Calculations on GaB2NAs2 (#156) with PBE0 yield a computed band gap of 1.56 eV.
Calculations on Y4GaSi3 (#8) with r2SCAN+rVV10 yield a computed band gap of 0.00 eV.
With HSE03, we obtain for B3As2Sb (#119) (applied [001]–[110] shear of +6.75%) a computed band gap of 0.73 eV.
Calculations on Ag2LaYSe4 (#10) (using the Na2LaYSe4 cell parameters) with r2SCAN0 yield a computed band gap of 3.45 eV.
Calculations on YSi2TaSe8 (#119) with MS0 yield a computed band gap of 0.66 eV.
Calculations on Hf3SeS (#63) with rev-vdW-DF2 yield a computed band gap of 0.00 eV.
With HSE06 hybrid DFT, we obtain for CaO2 (#71) (-0.75% (100) biaxial strain) a computed band gap of 4.08 eV.
With HSE06 hybrid DFT, we obtain for Li2Be2PBi (#99) a computed band gap of 0.90 eV.
Calculations on Lu2GaTe (#166) with HSE06 hybrid DFT yield a computed band gap of 0.00 eV.
Calculations on KCuS (#63) with HSE06 hybrid DFT yield a computed band gap of 1.62 eV.
With HISS, we obtain for ordered SrSiAs1.5P0.5 (#5) a computed band gap of 1.92 eV.
With HSE06 hybrid DFT, we obtain for Ta3VW4 (#65) a computed band gap of 0.00 eV.
With HSE06 hybrid DFT, we obtain for Cu2HgSiS4 (Pc) (+4.5% shear strain between [001] and [010]) a computed band gap of 1.94 eV.
Calculations on LiTiRhPb (#216) with evGW0@r2SCAN yield a computed band gap of 1.46 eV.
Calculations on LaPt2Ag3 (#191) with HSE03+SOC yield a computed band gap of 0.00 eV.
With HSE06 hybrid DFT, we obtain for CdHfO3 (#148) a computed band gap of 4.40 eV.
With DFT-LDA, we obtain for TiSi4C5 (#156) a computed band gap of 1.00 eV.
With r2SCAN+SOC, we obtain for Ta2Rh2In (#139) a computed band gap of 0.00 eV.
With HSE06 hybrid DFT, we obtain for ScAgSn (#186) a computed band gap of 0.00 eV.
Calculations on ZnS (#160) (using the ZnSe cell parameters) with DFT (PBEsol) yield a computed band gap of 1.48 eV. In the lab, unstrained ZnS (phase not stated) shows a band gap of 3.54 eV (bulk).
With HSE06 hybrid DFT, we obtain for SrMg5Bi4 (#164) a computed band gap of 0.56 eV.
Calculations on AuGaSSe (#186) (using the InGaSSe cell parameters) with HSE06+D3(BJ) yield a computed band gap of 0.00 eV.
Calculations on Cu3Si (#123) with HSE06 hybrid DFT yield a computed band gap of 0.00 eV.
Calculations on CaLaPt4 (#12) with SG4 yield a computed band gap of 0.00 eV.
With HLE17, we obtain for zinc-blende SiGe (F-43m) (+2.25% uniaxial strain along [110], other dimensions held) a computed band gap of 1.03 eV. As measured, Si0.5Ge0.5 (alloy, amorphous) has an optical gap of 1.43 eV (film, hydrogenated a-Si,Ge:H, about 50 at.% Ge, magnetron sputtered, Tauc plot).
With evGW@r2SCAN, we obtain for AuC2N3 (Cmcm) (+2.4% biaxial strain in the (001) plane, other dimensions held) a computed band gap of 4.95 eV.
With rev-vdW-DF2, we obtain for COSe (#160) a computed band gap of 3.73 eV.
Calculations on YAuOS (#166) with DFT (PBEsol) yield a computed band gap of 0.00 eV.
With HSE06 hybrid DFT, we obtain for Nb2CN (P3m1) a computed band gap of 0.00 eV.
Calculations on Cu2HgZrSe2Te2 (Fmm2) (+2% biaxial strain in the (100) plane, other dimensions held) with DFT (PBEsol) yield a computed band gap of 0.29 eV.
With DFT (PBEsol), we obtain for Ga2AlN3 (I-4m2) (+1.6% uniaxial strain along [110], other dimensions held) a computed band gap of 2.27 eV. In experiments on Ga2AlN3 (alloy, P63mc), the band gap is 4.09 eV (film, photoluminescence peak).
Calculations on PdV (#221) with HSE06 hybrid DFT yield a computed band gap of 0.00 eV.